La3SbSe3 (space group C2) was studied in HSEsol, where its calculated band gap with SOC equals 0.71 eV and its signed distance to the hull of all other phases (positive above) equals -6 meV per atom.

Ba4HfTi3O12 (space group R3m) was studied in r2SCANh, where its calculated band gap with SOC equals 3.93 eV, its theoretical density equals 6.63 g/cc and its signed distance to the hull of all other phases (positive above) equals 1 meV per atom.

Tl2Au4Se3 (space group Pmmn) (gap: HSE06, wavelength: 589, thickness: 500) was studied in HSE06, changed by as much as spin-orbit coupling changes PBE's, where its calculated band gap with SOC equals 1.34 eV.

Experimentally, SbSeI (Pnma) has an optical gap of 1.7 eV (from a Tauc plot for direct transitions, at an unstated temperature, by diffuse reflectance, on a powder). SbSeI (space group Pnma) (gap: HSE06, wavelength: 589, thickness: 500) was studied in HSE06, changed by as much as spin-orbit coupling changes PBE's, where its calculated band gap with SOC equals 1.57 eV.

Within HSE06, changed by as much as spin-orbit coupling changes PBE's, IrTeI (space group F-43m) (gap: HSE06, wavelength: 589, thickness: 500) is found to have a calculated band gap with SOC of 1.51 eV.

Within HSE06, changed by as much as spin-orbit coupling changes PBE's, Pb2OF2 (space group Pnma) (gap: HSE06, wavelength: 589, thickness: 500) is found to have a calculated band gap with SOC of 3.72 eV.

NaLuO2 (space group I41/amd) (gap: HSE06, wavelength: 589, thickness: 500) was studied in HSE06, changed by as much as spin-orbit coupling changes PBE's, where its calculated band gap with SOC equals 5.68 eV.

Within HSE06, changed by as much as spin-orbit coupling changes PBE's, Sc3RhO6 (space group R-3) (gap: HSE06, wavelength: 589, thickness: 500) is found to have a calculated band gap with SOC of 3.86 eV.

KY2CuS4 (space group Cmcm) (gap: HSE06, wavelength: 589, thickness: 500) was studied in HSE06, changed by as much as spin-orbit coupling changes PBE's, where its calculated band gap with SOC equals 1.94 eV.

ordered HgSe0.25S0.75 (space group Pm) (gap: HSE06, wavelength: 589, thickness: 500) was studied in HSE06, changed by as much as spin-orbit coupling changes PBE's, where its calculated band gap with SOC equals 2.13 eV.